When half-Heusler TiIrSb in F-43m is calculated with r²SCAN, the V/N is 19.3 Å^3/atom.

When AlGa3P4 in P-43m is calculated with PBE, the V/N is 20.9 Å^3/atom.

We ran PBE on LiF and found that its V/N is 8.4 Å^3/atom. In experiments on it, the volume is 8.17 Å³/atom (diffraction).

When anatase TiO2 is calculated with PBEsol, the V/N is 11.3 Å^3/atom. Experimentally, it has a volume of 11.35 Å³/atom (298 K, diffraction).

We ran LDA on In2SeS in P4/mmm and found that its V/N is 22.7 Å^3/atom.

We ran LDA on hexagonal BN in P-6m2, #187 and found that its V/N is 8.6 Å^3/atom. In experiments on BN (F-43m), the volume is 5.91 Å³/atom (diffraction).

When orthorhombic PdCoNi5AgIn4 in Pmm2, #25 is calculated with PBE, the V/N is 17.0 Å^3/atom.

We ran Stillinger-Weber (force field) on monoclinic CdHg4ZnSe3Te3 in Cm, #8 and found that its V/N is 29.8 Å^3/atom.

When monoclinic YTaO4 in P2_1, #4 is calculated with PBEsol, the V/N is 11.7 Å^3/atom. Measurements on YTaO4 (P2/c) find a volume of 12.25 Å³/atom (diffraction).

We ran MACE-MPA-0 (machine-learned potential) on monoclinic ordered LiTa0.5Nb0.5O3 in C2, #5 and found that its V/N is 12.6 Å^3/atom.

When TaNbO5 in Cm is calculated with PBE, the V/N is 14.2 Å^3/atom.

We ran MACE-MPA-0 (machine-learned potential) on hexagonal LuAl3 in P6_3/mmc, #194 and found that its V/N is 18.7 Å^3/atom.

When B2 AlPd in Pm-3m, #221 is calculated with PET-OMat-S (machine-learned potential), the V/N is 14.6 Å^3/atom.

When rock-salt AgCl is calculated with PET-OMAD-S+D3(BJ) (machine-learned potential), the V/N is 19.3 Å^3/atom. Experimentally, AgCl (Fm-3m) has a volume of 21.33 Å³/atom (diffraction).

When Nb2W2S5Te3 in Pm is calculated with r2SCAN+D3(BJ), the V/N is 21.9 Å^3/atom.

We ran rVV10 on trigonal Ge2Ga2Te5 in P-3m1, #164 and found that its V/N is 28.6 Å^3/atom.

We ran PBEsol on Cd2AsCl in P3m1 and found that its V/N is 28.7 Å^3/atom.

We ran SevenNet-0 (machine-learned potential) on orthorhombic ordered LiInTa1.5Nb0.5N4 in C222, #21 and found that its V/N is 11.0 Å^3/atom.

We ran PBEsol on tetragonal KCoMnAs2 in I-4m2, #119 and found that its V/N is 19.4 Å^3/atom.

We ran r2SCAN+D4 on monoclinic In6TeSe2S3 in Cm, #8 and found that its V/N is 29.4 Å^3/atom.

We ran PBEsol on NiAl in R-3m and found that its V/N is 11.7 Å^3/atom. Measurements on NiAl (Pm-3m) find a volume of 11.96 Å³/atom (diffraction).

When monoclinic SnSi2Ge3C6 in Cm, #8 is calculated with PBEsol, the V/N is 12.1 Å^3/atom.

When orthorhombic SnO in Pmn2_1, #31 is calculated with rVV10, the V/N is 19.7 Å^3/atom. When SnO (P4/nmm) is measured, the volume is 17.48 Å³/atom (diffraction).

When orthorhombic ordered Cu3Sn0.5Ge0.5 in Pmm2, #25 is calculated with PBE, the V/N is 13.8 Å^3/atom.

We ran PBEsol on orthorhombic NbW in Cmmm, #65 and found that its V/N is 16.4 Å^3/atom.

We ran PBE+D3 on SrLi in Pm-3m and found that its V/N is 37.9 Å^3/atom.

We ran PBE on tetragonal NaBiS2 in I4_1/amd, #141 and found that its V/N is 24.0 Å^3/atom.

When rhombohedral ordered Mg0.25Zn0.75O in R-3m, #166 is calculated with PET-OMAD-S (machine-learned potential), the V/N is 9.6 Å^3/atom.

When ferroelectric LiTaO3 is calculated with PET-OMat-S (machine-learned potential), the V/N is 10.8 Å^3/atom. Experiment gives LiTaO3 (R3c) a volume of 10.56 Å³/atom (diffraction).

When tetragonal InP in I-4m2, #119 is calculated with r²SCAN, the V/N is 25.8 Å^3/atom. As measured, InP (F-43m) has a volume of 25.41 Å³/atom (diffraction).

We ran r²SCAN on trigonal SrCa2F6 in P-3m1, #164 and found that its V/N is 14.3 Å^3/atom.

We ran PBE on LaErO3 in P3m1 and found that its V/N is 15.1 Å^3/atom. As measured, LaErO3 (Pnma) has a volume of 15.00 Å³/atom (diffraction).